Computed values

MoZrTi2Si4 (Pmmm) by PBEsol -> enthalpy of formation -0.48 eV per atom
Ga4AsN3 (P-43m) by PBEsol -> bulk elastic modulus 137 GPa
ScNbN2Br2, nanosheet by MACE-MPA-0 (machine-learned potential) -> enthalpy of formation -1.39 eV per atom
ordered InP0.5As0.5 (P-4m2), (001) plane strained biaxially by +0.5% by PBEsol -> unit cell dimension a 4.245 Å, c lattice constant 5.936 Å, calculated density 5.210 g cm⁻³, mean nearest-neighbour (NN) spacing 2.576 Å, shortest In–neighbor distance in the first coordination shell 2.562 Å, distance from In to its farthest first-shell neighbor 2.618 Å
PtCu5 (Cmmm), uniaxial strain ∥ [001]: +2% by PBEsol -> density of states within about 0.2 eV of the Fermi energy 0.319 states/eV per atom, strain energy 1.622 meV/atom, applied uniaxial stress (σ > 0 for tension) 2.148 GPa
LuTaO4 (P-4m2) by LDA -> direction-averaged hole mass m_h (harmonic mean) 1.459 m0
Li2TaNbO6 (R3) by PBE -> average volume per atom 10.9 Å^3/atom
ordered AlP0.2As0.8 (R3m) by PBEsol -> enthalpy of formation -0.46 eV per atom
Co6PtNi (P-6m2) by SevenNet-l3i5 (machine-learned potential) -> bulk elastic modulus 186 GPa
antiperovskite Mn3AlN by PBEsol -> density of states within about 0.2 eV of the Fermi energy 0.630 states/eV per atom, spin polarisation near the Fermi level -27.95 %, maximum local spin moment 0.851 μ_B
YTaO4 (Cmc21), at 10 GPa by MACE-MPA-0 (machine-learned potential) -> average volume per atom 12.4 Å^3/atom [measured: YTaO4 (P2/c) at ambient pressure: volume 12.22 Å³/atom (diffraction)]
PtAu (R-3m) by EAM (force field) -> total energy with respect to the Pm structure 41.53 meV/atom
GeBiGa3Te7 (P3m1), (0001) plane strained biaxially by -0.75% by r²SCAN+rVV10 -> unit cell dimension a 4.068 Å, c lattice constant 23.79 Å, calculated density 6.740 g cm⁻³, mean nearest-neighbour (NN) spacing 2.830 Å, shortest Ga–neighbor distance in the first coordination shell 2.708 Å, distance from Ga to its farthest first-shell neighbor 3.047 Å
rhombohedral AlLaO3 by PET-OMat-S (machine-learned potential) -> average volume per atom 11.1 Å^3/atom [measured: volume 10.85 Å³/atom (diffraction)]
RbCeOSe (Pmm2) by MACE-MPA-0 (machine-learned potential) -> enthalpy of formation -1.97 eV per atom
ordered Rb1.5K1.5CuO (P-4m2) by PBE -> calculated density 2.659 g cm⁻³, mean nearest-neighbour (NN) spacing 2.954 Å, unit cell dimension a 5.505 Å, c lattice constant 10.98 Å, average distance from the Cu site to its 12 nearest neighbors 3.889 Å
TiNiGeSi (Pm), uniaxial strain ∥ [100]: +1% by PBEsol -> unit cell dimension a 6.003 Å, b lattice parameter 2.881 Å, c lattice constant 6.470 Å, calculated density 6.153 g cm⁻³, mean nearest-neighbour (NN) spacing 2.421 Å, shortest Si–neighbor distance in the first coordination shell 2.341 Å
ordered In0.75Ga0.25Bi (Pmm2), (100) plane strained biaxially by -2.4% by PBEsol -> average volume per atom 27.8 Å^3/atom
PbSnSSe (Pmm2) by PBE -> bulk elastic modulus 41 GPa
RbLiTa2O6 (Fm-3m), at 7.5 GPa by AM05 (remark: doubtful) -> direction-averaged hole mass m_h (harmonic mean) 1.442 m0
Zr5CuSn3 (P6_3/mcm) by LAK -> theoretical electronic band gap 0.00 eV
AlTaN2O (Fmmm) by MACE-MPA-0 (machine-learned potential) -> enthalpy of formation -1.04 eV per atom
NbS2 (R-3m) by PBE+D3(BJ) -> average volume per atom 18.9 Å^3/atom
ordered NbWSe3.5Te0.5 (Cm), (100) plane strained biaxially by +3% by LDA -> average volume per atom 21.9 Å^3/atom
TiW2NbCo8 (P3m1) by r²SCAN -> density of states within about 0.4 eV of the Fermi energy 1.107 states/eV per atom, spin polarisation near the Fermi level -24.32 %, maximum local spin moment 1.711 μ_B
Ge3N4 (I-43d) by MACE-MPA-0 (machine-learned potential) (remark: without LO-TO splitting) -> ω_max(Γ) 783 1/cm [measured: Ge3N4 (Fd-3m): highest zone-centre phonon 854 cm⁻¹ (polycrystal, Raman)]
ordered InGa0.5Al0.5S3 (R3) by PBE -> direction-averaged hole mass m_h (harmonic mean) 0.672 m0
orthorhombic SrH2, (001) plane strained biaxially by -1.2% by PBE -> theoretical direct band gap 3.822 eV
YZnGaO4 (R3m) by SevenNet-0 (machine-learned potential) (remark: without LO-TO splitting) -> ω_max(Γ) 635 1/cm
ordered ZrS0.5Se0.75Te0.75 (P3m1) by rVV10 -> lowest zone-center optical phonon frequency (negative if imaginary) 10.47 1/cm
CoNi7SiGe7 (Cm), (100) plane strained biaxially by +1.5% by PET-OMat-S (machine-learned potential) -> strain energy 2.087 meV/atom, half-trace of the in-plane stress tensor (compression negative) 1.562 GPa
FePt2Ni9 (P4/mmm), (110) plane strained biaxially by +1% by LDA (VWN) -> total magnetic moment per atom 0.75 μ_B/atom